Computed values

DFT (PBEsol) predicts that In7N3Sb4 (R3) (at 4 GPa) (remark: without LO-TO splitting) has an ω_max(Γ) of 525 1/cm.
SevenNet-0 (machine-learned potential) predicts that Au1 Cd2 Ga1 Te4 (I-42m, no. 121) has a shear modulus (VRH average) of 9.71 GPa, a Hill-averaged Young's modulus of 26.82 GPa, a c11 of 45.91 GPa, a c12 of 33.12 GPa, a c13 of 33.26 GPa and a c33 of 45.72 GPa.
HSE06+D3(BJ) gives Cl4 S1 Sc4 Se3 (Fmm2, no. 42) (biaxially strained by +2% in the (001) plane, cell otherwise fixed) a frequency of the lowest Γ-point optical mode (negative values denote imaginary frequencies) of 82.57 1/cm.
DFT (PBEsol) predicts that Ag1 Se2 Tl1 (R-3m, no. 166) has a mean atomic volume of 23 A^3/atom. Experiment gives Ag1 Se2 Tl1 (P-31m) a volume of 28.01 Å³/atom (diffraction).
r2SCAN meta-GGA predicts that Hf2 N6 V1 Zr3 (P-62m, no. 189) has a density of states within about 0.4 eV of the Fermi energy of 0.274 states/eV per atom, an electron spin polarization in an energy window around E_F of -0.89 % and a largest on-site spin moment of 1.348 Bohr magnetons.
OFR2 gives MoPt2Cu (P4/mmm) a mean atomic volume of 14 A^3/atom.
WC predicts that pyrite-type SiN2 has a mean atomic volume of 7 A^3/atom.
RS-DDH gives scheelite-type barium molybdate a calculated bandgap energy of 6.7 eV. Experiment gives BaMoO4 (I41/a) an optical gap of 4.5 eV (scheelite, powder, ball-milled 5 h at 500 rpm, crystallite size 24 nm, UV-Vis absorption).
SCAN gives Ca1 Mg1 Sn1 (P4/nmm, no. 129) a mean atomic volume of 27 A^3/atom. As measured, Ca1 Mg1 Sn1 (Pnma) has a volume of 26.68 Å³/atom (diffraction).
HSE06 hybrid DFT predicts that Al2 Fe1 Rh3 (P4/mmm, no. 123) has a magnetic moment of 0.8 Bohr magnetons per atom.
GAM gives Hg4 Mg1 Se1 Te4 (Imm2, no. 44) (pressure: 1 GPa) a frequency of the lowest Γ-point optical mode (negative values denote imaginary frequencies) of 11.84 1/cm.
r2SCAN+D3(BJ)-ATM predicts that N1 Si1 V1 W1 (Pmm2, no. 25) has a density of states within about 0.2 eV of the Fermi energy of 0.514 states/eV per atom, an average electron speed at the Fermi level of 2.979 10⁵ m/s, a direction-averaged Drude plasma frequency of 3.454 eV and a ρ_0λ averaged over transport directions of 15.63 10⁻¹⁶ Ω m².